{"compound": "wurtzite GaN", "space_group": "P63mc, #186", "method": "HSE06 hybrid DFT", "modulus of rigidity (Hill average) [GPa]": 117.0, "Hill Young's modulus EH [GPa]": 292.6, "single-crystal elastic constant C11 [GPa]": 366.9, "single-crystal elastic constant C12 [GPa]": 130.8, "single-crystal elastic constant C13 [GPa]": 91.68, "single-crystal elastic constant C33 [GPa]": 396.3, "experimental value": "shear modulus = 121 GPa (hexagonal, Voigt average of measured single-crystal stiffnesses), Young's modulus = 305 GPa (hexagonal, Voigt average of measured single-crystal stiffnesses), C11 = 374 GPa (wurtzite), C12 = 145 GPa (single crystal, 300 K), C13 = 106 GPa (single crystal, 300 K), C33 = 381 GPa (wurtzite, single crystal, GaN substrate)"}